Calculated properties

Calculations on A15 GaNb3 with PBE yield a density of states within about 0.4 eV of the Fermi level of 1.282 states/eV per atom.

With PBEsol, we obtain for the (0001) face of MnFe2 in P-3m1 (6.0 Å thick) (remark: not the ground state; doubtful) a surface energy of 2.79 J/m².

Calculations on PbSrBa2O in P4/mmm with r2SCAN yield a formation energy of -1.57 eV per atom.

With LDA, we obtain for a two-dimensional (2D) nanosheet of GaInSe2 in P-3m1 (4 monolayers) an ionization potential of 5.49 eV.

With r2SCAN, we obtain for a two-dimensional (2D) nanosheet of Bi3Sb3Se3TeS5 (remark: doubtful) an electron affinity of 4.67 eV.

Calculations on rock-salt AgCl in Fm-3m with PBEsol yield a lattice constant a of 5.444 Å. In the lab, it shows a = 5.545 Å (rock salt, 293 K).

Calculations on InYAl2N4 in P-42m with PBEsol yield a lattice constant a of 4.676 Å and a lattice constant c of 4.863 Å.

With GLLB-SC, we obtain for Si3C2Ge in C222_1 a calculated smallest direct gap of 0.884 eV.

With revPBE, we obtain for the (11-20) face of AlBAsSb in R3m (7.8 Å thick) an ionization potential of 4.89 eV.

Calculations on Cd2MgPAs in P3m1 with PBEsol (remark: without LO-TO splitting) yield a highest zone-center phonon frequency of 218 cm⁻¹.

With PBE+D3(BJ), we obtain for Zn5Mg3O8 in Pm a calculated widest gap near the Fermi level of 1.454 eV and a calculated gap between filled and empty levels of 1.454 eV.

Calculations on the (10-10) surface of wurtzite CdSe in P63mc (15.2 Å film) with WC yield an electron affinity of 4.72 eV. When CdSe (P63mc) is measured, the electron affinity is 4.95 eV (approximate value).

With r2SCAN, we obtain for MgGeO3 ilmenite a calculated widest gap near the Fermi level of 4.857 eV and a calculated gap between filled and empty levels of 4.857 eV. Experimentally, MgGeO3 (Pbca) has an optical gap of 5.68 eV (polycrystal, 295 K, diffuse reflectance).

Calculations on CdMgS2 in P3m1 with PBE yield a mean electron effective mass of 0.20 electron masses.

With r²SCAN+D3(BJ), we obtain for In2Al2AsPBi2 in Cmm2 a calculated band gap of 0.00 eV.

Calculations on Bi on the Si site (site 1 of 2) in GeSi5N8 in I-4 (1 out of 10) with HSE06 yield a calculated widest gap near the Fermi level of 1.565 eV, a calculated gap between filled and empty levels of 0.840 eV, a net spin moment of the cell of 0.996 μB and a largest spin moment on one atom of 0.157 μB.

With rVV10, we obtain for a two-dimensional (2D) nanosheet of Mo2WTaSe8 (remark: doubtful: it includes the strain energy of another functional's geometry) an energy of mixing from TaMoSe4 and WMoSe4 as such sheets of 6.537 meV/atom.

Calculations on the (010) face of SnGeO4 in P2_1/c (7.0 Å thick) with revPBE yield a surface energy of 0.73 J/m².

Calculations on the (001) face of HfO2 in Pbca (10.1 Å thick) with r2SCAN yield an ionization potential of 7.51 eV.

With r2SCAN, we obtain for Ge on the N site in calcite-type NaNO3 (with 12.5% germanium) a calculated widest gap near the Fermi level of 3.334 eV and a calculated gap between filled and empty levels of 0.174 eV.

Calculations on MoWO6 in P4mm with PBE yield a formation energy of -2.05 eV per atom.

Calculations on a two-dimensional (2D) nanosheet of SnHfSe4 in P2/m (3 monolayers) with revPBE yield a density of states within about 0.2 eV of the Fermi level of 0.219 states/eV per atom.

Calculations on Ge substituting for C in HfZrC2 in R-3m (1 in 32) with r2SCAN yield a substitution energy of 3.13 eV.

Calculations on scheelite-type VLuO4 with MACE-MPA-0+D3(BJ) (machine-learned potential) yield a volume of 11.5 Å³ per atom. Measurements on VLuO4 (I41/amd) find a volume of 12.80 Å³/atom (298 K, diffraction).